PBEsol+SOC gives the (10-10) surface of Ta2CoAl3 (space group P63/mmc) (4.4 Å film) a surface energy γ of 2.3 J m-2.

HSE06 hybrid DFT predicts that a neutral titanium vacancy in RuTaTiW (space group P4mm, no. 99) (32-atom cell, from the pure elements) (remark: doubtful: it includes the strain energy of another functional's geometry) has an energy of formation of 5.3 eV.

DFT-LDA predicts that substitutional cadmium on the zinc site (12-fold site) in Mg$_7$YZn$_5$ (space group C2, no. 5) (1 in 10) (remark: doubtful: it includes the strain energy of another functional's geometry) has an energy of substitution of -0.1 eV.

HISS predicts that a neutral indium vacancy (site 5 of 6) in In$_3$NPSb (space group Cm, no. 8) (36-atom cell) has a mean density of states in a window of roughly ±0.4 eV centred on E$_F$ of 0.057 states/eV per atom.

HSE06 hybrid DFT gives substitutional boron on the carbon site (site 5 of 6) in C$_3$HfNbTa (space group P3m1, no. 156) (1 in 24) (remark: doubtful: this method may have relaxed the cell to another structure than the given one) a mean density of states in a window of roughly ±0.4 eV centred on E$_F$ of 0.263 states/eV per atom.

r2SCAN meta-GGA predicts that substitutional ruthenium on the hafnium site in GeHf$_2$ (space group I4/mcm, no. 140) (1 in 16) has an a-axis length of 6.515 Å, a length of lattice vector c of 5.320 Å, a ⟨d⟩ from the doped site to its 15 NNs of 3.161 Å and a per-atom volume change ΔV/V$_0$ of -1.946 %.

DFT-LDA predicts that substitutional molybdenum on the vanadium site (next to 8 V) in CoV$_7$ (space group Im$\bar{3}$m, no. 229) (1 in 28) has a mean density of states in a window of roughly ±0.4 eV centred on E$_F$ of 1.277 states/eV per atom.

r2SCAN+D3(BJ) gives an isolated sheet of 4Hb-S$_2$Ta (3 layers) a mean density of states in a window of roughly ±0.2 eV centred on E$_F$ of 0.534 states/eV per atom.

DFT (PBEsol) predicts that substitutional lead on the indium site (next to 2 Ca, 8 In and 2 Rh) in CaIn$_4$Rh (space group Pmma, no. 51) (1 in 16) (remark: doubtful) has an energy of substitution of 0.4 eV.

SCAN+rVV10 gives In2TeSe (space group P-6m2) a calculated largest E$_g$ near the Fermi energy of 0.248 eV and a calculated E$_{LUMO}$ − E$_{HOMO}$ of 0.248 eV.

HSE06 hybrid DFT gives the (110) surface of CoPtCu2 (space group P4mm) (5.6 Å film) a net magnetization of 0.6 μB per atom.

DFT (PBEsol) predicts that the (100) surface of F$_2$Fe (space group C2/m, no. 12) (7.7 Å film) (remark: not the ground state) has a surface energy γ of 0.4 J m-2.

DFT (PBEsol) gives the (10-10) surface of FeCo3 (space group P-3m1) (6.4 Å film) a mean density of states in a window of roughly ±0.2 eV centred on E$_F$ of 1.106 states/eV per atom, a spin polarisation of the electronic states near the Fermi level of -58.80 % and a maximum atom-resolved spin moment of 2.757 Bohr magnetons.

PBE0-1/3 gives orthorhombic InS (space group Pnnm, no. 58) a calculated bandgap energy of 2.7 eV. Experimentally, it has a band gap of 1.9 eV (orthorhombic).

DFT (PBEsol) predicts that O$_2$Ti(B) has a mean atomic volume of 12 Å3/atom. As measured, TiO2 (P42/mnm) has a volume of 10.41 Å³/atom (diffraction).

AM05 gives substitutional ruthenium on the aluminum site in B2 AlRh (space group Pm$\bar{3}$m, no. 221) (12.5% Ru) (remark: doubtful: the run may have ended in a false, metastable or unconverged electronic or spin state) a mean density of states in a window of roughly ±0.4 eV centred on E$_F$ of 0.707 states/eV per atom, a total magnetic moment per cell of 0.000 Bohr magnetons and a maximum atom-resolved spin moment of 0.000 Bohr magnetons.